Calculated properties

Compound	Symmetry	Method	K_0 [GPa]	measured
bixbyite Lu2O3	-	r²SCAN0	169	bulk modulus = 139 GPa (293 K)
Y-124 (Ba2YCu4O8)	-	PBE+D3, Reuss's bound, as under hydrostatic pressure	107	bulk modulus = 112 GPa (powder, X-ray diffraction)
CaF2	Fm-3m	rev-vdW-DF2	84	bulk modulus = 82.74 GPa
hexagonal close-packed Os	-	B3LYP	401	bulk modulus = 373 GPa (hcp)
zinc-blende AlP	-	HSE06+D3	97	bulk modulus = 95 GPa
chalcopyrite ZnGeP2	-	PBEsol	83	bulk modulus = 79 GPa (energy-dispersive x-ray diffraction in a diamond anvil cell)
Fe2TiO4	Imma	rev-vdW-DF2	169	Fe2TiO4 (spinel, Fd-3m): bulk modulus = 121 GPa
K2SO4	Pnma	r2SCAN	34	-
tetragonal Be4B	P4/nmm	PBE+D3	149	bulk modulus = 132 GPa (ceramic, contains BeO and BeB2 impurities, some porosity)
hexagonal ReB2	P63/mmc	optB86b-vdW	342	bulk modulus = 360 GPa (hexagonal ReB2, synchrotron powder XRD in diamond anvil cell)
cubic Y3Ga5O12	Ia-3d	B3LYP	164	bulk modulus = 175 GPa (garnet, single crystal, from measured elastic constants, Brillouin scattering)
rhombohedral K2Ca(CO3)2	R-3m	r²SCAN+rVV10, Reuss's bound, as under hydrostatic pressure	52	bulk modulus = 48.8 GPa (single crystal, 298 K, single-crystal synchrotron XRD in helium to 6 GPa)
cubic SrF2	Fm-3m	r²SCAN, Reuss's bound at 300 K	69	bulk modulus = 69.87 GPa (fluorite, single crystal, from stiffness constants)
monoclinic HfB2O5	P2_1/c	r2SCAN	240	bulk modulus = 223 GPa (single crystal, synchrotron single-crystal X-ray diffraction in a diamond anvil cell)
2H-MoSe2	P6_3/mmc	r2SCAN	36	bulk modulus = 45.7 GPa (2H, high-pressure X-ray diffraction)
alpha-Gd	-	r2SCAN	38	bulk modulus = 38.3 GPa (298 K, isothermal)